First-principles data

Q: What does EAM (force field) give for omega-Ta?
A: The atomic volume is 17 Å^3/atom.
In experiments on Ta (P-421m), the volume is 18.44 Å³/atom (295 K, diffraction).

Task: estimate the vdW-DF-cx result for NiCo2Si6 in P-3m1.
Answer: atomic volume 13 Å^3/atom

Task: estimate the PBE result for ordered Cd0.5Zn0.5O in R3m (+0.5% (11-20) biaxial strain).
Answer: atomic volume 15 Å^3/atom

Task: estimate the rev-vdW-DF2 result for ScGe2SbS5 in P3m1.
Answer: atomic volume 21 Å^3/atom

Q: What does PET-OMat-S (machine-learned potential) give for HfSiO4 in P-4m2?
A: The atomic volume is 10 Å^3/atom.
Measurements on HfSiO4 (I41/amd) find a volume of 10.73 Å³/atom (diffraction).

Q: What does PBE+U give for EuPrCoGa7 in P4mm?
A: The atomic volume is 20 Å^3/atom.

Q: What does PBE give for SnGe4Se2Te3 in I4mm?
A: The atomic volume is 28 Å^3/atom.

Task: estimate the MACE-MPA-0 (machine-learned potential) result for SnPdLa in F-43m.
Answer: atomic volume 28 Å^3/atom

Task: estimate the MACE-MPA-0 (machine-learned potential) result for VTiO4 in Pnc2 (-3.6% (100) biaxial strain).
Answer: atomic volume 10 Å^3/atom

Q: What does MACE-MPA-0 (machine-learned potential) give for YKS2 in R-3m (+3% axial strain in the [1-100] direction)?
A: The atomic volume is 27 Å^3/atom.
In the lab, unstrained YKS2 (R-3m) shows a volume of 25.54 Å³/atom (293 K, diffraction).

Q: What does PBEsol give for PbGeSSe in Pmc21?
A: The atomic volume is 23 Å^3/atom.

Q: What does PBEsol give for ordered InP0.2As0.8 in I-4 (+2% (001) biaxial strain)?
A: The atomic volume is 28 Å^3/atom.

Q: What does PBE give for Sn2ZrBa3O9 in P4/mmm (-1.2% (001) biaxial strain)?
A: The atomic volume is 15 Å^3/atom.

Task: estimate the PBEsol result for NbTiSr2O6 in P4/mmm (+1.5% (001) biaxial strain).
Answer: atomic volume 13 Å^3/atom

Task: estimate the MACE-MPA-0 (machine-learned potential) result for ordered Mg0.2Zn0.8O in Cm (-3.6% (100) biaxial strain).
Answer: atomic volume 12 Å^3/atom

Q: What does PBEsol give for HfTaNb2N4 in P2/m?
A: The atomic volume is 11 Å^3/atom.